DFT (PBE) run on cubic Mn in Fm-3m, no. 225 (remark: doubtful) finished: V/N = 11 Å³ per atom; vs expt.: Mn (I-43m): volume = 12.21 Å³/atom (298 K, diffraction)
DFT (PBEsol) run on trigonal Au1 Ge2 Sb1 Te5 in P3m1, no. 156 finished: V/N = 26 Å³ per atom
DFT (LDA) run on trigonal Cs2 F6 Zr1 in P-3m1, no. 164 finished: V/N = 18 Å³ per atom; vs expt.: volume = 19.81 Å³/atom (diffraction)
rigid-ion Morse (force field) run on tetragonal O6 Sr2 Ti1 Zr1 in P4/mmm, no. 123 finished: V/N = 13 Å³ per atom
DFT (LDA) run on brucite-type H₂NiO₂ finished: V/N = 7 Å³ per atom; vs expt.: volume = 7.80 Å³/atom (293 K, diffraction)
PET-MAD-S 1.6 (machine-learned potential) run on Si2GeC in P-4m2 finished: V/N = 15 Å³ per atom
DFT (PBEsol) run on monoclinic O4 Ti1 V1 in Pc, no. 7 finished: V/N = 10 Å³ per atom
MACE-MPA-0 (machine-learned potential) run on tetragonal Al1 As2 B1 in P-4m2, no. 115 finished: V/N = 19 Å³ per atom
DFT (LDA) run on triclinic As4 Ga1 In5 N2 in P1, no. 1 finished: V/N = 22 Å³ per atom
DFT (PBEsol) run on tetragonal N2 O1 Ti2 Zr1 in I4mm, no. 107 finished: V/N = 10 Å³ per atom
DFT (PBE) run on tetragonal N4 Si2 Zr1 in I-42d, no. 122 finished: V/N = 11 Å³ per atom
MACE-MPA-0 (machine-learned potential) run on rhombohedral Fe2 O3 in R-3c, no. 167 finished: V/N = 11 Å³ per atom; vs expt.: volume = 10.06 Å³/atom (diffraction)